Simulation summary

MACE-MPA-0 (machine-learned potential) gives R-phase TiNi (P$\bar{3}$, trigonal) (-1% uniaxial strain along [0001]) a volume of 14 Å³/atom. As measured, unstrained TiNi (P-3) has a volume of 13.66 Å³/atom (diffraction).
r2SCAN+D3(BJ) predicts that CClF$_{3}$ (Cmc2$_{1}$, orthorhombic) (at 1 GPa) has a volume of 14 Å³/atom.
r²SCAN predicts that Cu$_{3}$Mg$_{3}$As$_{4}$ (P$\bar{4}$3m, cubic) has a volume of 20 Å³/atom.
r2SCAN+rVV10 predicts that C$_{6}$H$_{2}$F$_{4}$ (P2$_{1}$/c, monoclinic) (at 8 GPa) has a volume of 8 Å³/atom. Experiment gives C6H2F4 (P21/c) at ambient pressure a volume of 11.81 Å³/atom (173 K, diffraction).
TM predicts that LaFe3O4 (Pm-3n) has a volume of 12 Å³/atom.
PET-OMAD-S (machine-learned potential) gives Nb3TaVN5 (Cm) (+2% biaxial strain in the (001) plane) a volume of 11 Å³/atom.
PET-MAD-S 1.6 (machine-learned potential) predicts that BiInTi$_{6}$ (Pm$\bar{3}$, cubic) has a volume of 18 Å³/atom.
GGA-PBEsol predicts that CaZrSiGeO7 (P1) has a volume of 13 Å³/atom.
r²SCAN gives CoMn$_{2}$Cr (Fm$\bar{3}$m, cubic) (+0.8% biaxial strain in the (110) plane) a volume of 13 Å³/atom.
GGA-PBEsol gives NpP$_{2}$ (P4/nmm, tetragonal) a volume of 17 Å³/atom.
rVV10 gives C6H16Ga2Cl4N2 (P-1) a volume of 11 Å³/atom.
GGA-PBEsol predicts that HgCo$_{4}$Sc$_{3}$ (R$\bar{3}$m, rhombohedral) has a volume of 14 Å³/atom.
PET-OMat-S (machine-learned potential) predicts that TaMnIr2 (Pmmm) (+0.75% biaxial strain in the (001) plane) (remark: not the ground state) has a volume of 15 Å³/atom.
r²SCAN predicts that Al$_{3}$Co$_{2}$ (I4/mmm, tetragonal) has a volume of 12 Å³/atom.
r²SCAN gives SnIn$_{2}$MnO$_{6}$ (R3, rhombohedral) (+1.5% biaxial strain in the (10-10) plane) a volume of 13 Å³/atom.
HSE06 gives SnPb$_{4}$Se$_{5}$ (R$\bar{3}$m, rhombohedral) a volume of 29 Å³/atom.
GGA-PBEsol gives Co$_{3}$SrO$_{4}$ (P4/mmm, tetragonal) (remark: doubtful) a volume of 13 Å³/atom.
GGA-PBEsol gives Sn$_{7}$S$_{3}$SeTe$_{3}$ (R3m, rhombohedral) a volume of 27 Å³/atom.
SevenNet-0 (machine-learned potential) gives MoWY$_{2}$Si$_{2}$C (Cm, monoclinic) a volume of 18 Å³/atom.
SevenNet-0 (machine-learned potential) gives GaAlNb$_{6}$ (Amm2, orthorhombic) a volume of 18 Å³/atom.
SevenNet-l3i5 (machine-learned potential) predicts that InAs (P6$_{3}$/mmc, hexagonal) has a volume of 24 Å³/atom. Experimentally, InAs (F-43m) has a volume of 27.79 Å³/atom (diffraction).
EAM (force field) predicts that Co5CuAl6 (Cmmm) has a volume of 13 Å³/atom.
LAK predicts that Al$_{3}$Cu$_{2}$Rh (P$\bar{3}$m1, trigonal) has a volume of 13 Å³/atom.
HSE06 gives FeCu$_{5}$ (Cmmm, orthorhombic) a volume of 12 Å³/atom.